UPaLiO6 in C2/m, no. 12 | r2SCAN meta-GGA | ion-clamped dielectric constant (r²SCAN) 5.68
V3Sc5Ca in P2_1/c, no. 14 | r2SCAN meta-GGA | E_f 0.08 eV per atom
lithium iron arsenate (LiFeAsO4) in Pc, no. 7 | r2SCAN+U | mean atomic volume 13.1 Å3/atom
B8 magnesium telluride | HSE06 hybrid DFT | calculated lowest direct bandgap 2.72 eV; vs experiment: MgTe (F-43m): band gap = 3.6 eV
V2Ti2NiN3 in Cmcm, no. 63 | r2SCAN meta-GGA | density 6.19 g/cc | energy above the lowest-energy combination of other phases 77 meV atom⁻¹ | energy of cohesion 6.03 eV per atom | DOS at EF 0.53 per eV per atom
Hf2Cu2O5 in C2/m, no. 12 | r2SCAN meta-GGA | calculated lowest direct bandgap 2.73 eV
AlCuTeSe in Cc, no. 9 | r2SCAN meta-GGA | G-modulus 29 GPa | Young's modulus (Y) 76 GPa
TlFeO4C in P2_1/c, no. 14 | r2SCAN+U | mean atomic volume 13.5 Å3/atom